Computed values

Bi2MnSe4, 2D form
functional: DFT (PBEsol)
largest spin moment on one atom: 4.128 μB

NbTi2MoS8 (P-6m2), -0.8% uniaxial strain along [11-20]
functional: PBE+D3(BJ)
density of states within about 0.4 eV of the Fermi level: 0.400 states/eV per atom
energy relative to the unstrained cell: 0.655 meV/atom
uniaxial stress, positive in tension: -1.304 GPa

GaSe, 2D form
functional: HSE06@PBE
electron affinity: 3.7 eV

VTiO4 (P21/m), under biaxial strain of -4.5% in the (100) plane
functional: DFT (PBE)
net magnetic moment: 0.2 μB per atom

VHfN2 (P-3m1)
functional: AM05
density of states at the Fermi level: 0.617 states/eV per atom
mean Fermi velocity: 2.803 10⁵ m/s
spin polarisation near the Fermi level: 23.30 %
largest spin moment on one atom: 0.787 μB

MoCr3N2 (Imm2)
functional: DFT-LDA
density: 7.839 g/cm³
mean distance to the nearest neighbour: 1.932 Å
lattice constant a: 3.820 Å
lattice constant b: 4.006 Å
lattice constant c: 7.751 Å
mean distance from the Cr site to its 3 nearest neighbours: 1.943 Å

Hf3ZrTiN5 (Imm2)
functional: PET-OMAD-S (machine-learned potential)
shear modulus (Hill average): 144.5 GPa
Young's modulus (Hill average): 362.4 GPa
Poisson's ratio (Hill average): 0.254
longitudinal speed of sound in a polycrystal: 6.267 km/s
transverse speed of sound in a polycrystal: 3.599 km/s
elastic Debye temperature: 533.8 K

CdI2-type HfSe2
functional: DFT-LDA
volume: 23 Å³ per atom

Cd2SeS (Pmn21)
functional: revPBE
remark: doubtful
hole mass (harmonic mean over directions): 0.259 m_e

HgZn3S4 (P3m1)
functional: HSE06@PBE
calculated smallest direct gap: 1.755 eV

AlScYN3 (P3m1), under biaxial strain of +1.5% in the (0001) plane
functional: r2SCAN0
calculated smallest direct gap: 3.698 eV

Al2ScAs3 (P-6m2), same cell size and shape as ScAl2P3
functional: MS2
calculated band gap: 0.0 eV

Ag3As (Pm-3m)
functional: PET-OMAD-S (machine-learned potential)
longitudinal speed of sound in a polycrystal: 3.818 km/s
transverse speed of sound in a polycrystal: 1.694 km/s
elastic Debye temperature: 221.3 K

rock salt SiC (Fm-3m)
functional: DFT (PBE)
remark: doubtful: it includes the strain energy of another functional's geometry
energy relative to the zinc blende structure: 770.0 meV/atom

RbOH (P21/m)
functional: DFT (PBE)
calculated band gap: 3.0 eV

InGaN2 (P3m1), +3.6% shear strain between [0001] and [1-100]
functional: GW (G₀W₀@PBE)
calculated smallest direct gap: 0.932 eV
observed: In0.5Ga0.5N (alloy, wurtzite, P63mc): band gap = 1.75 eV (film, 295 K, optical absorption)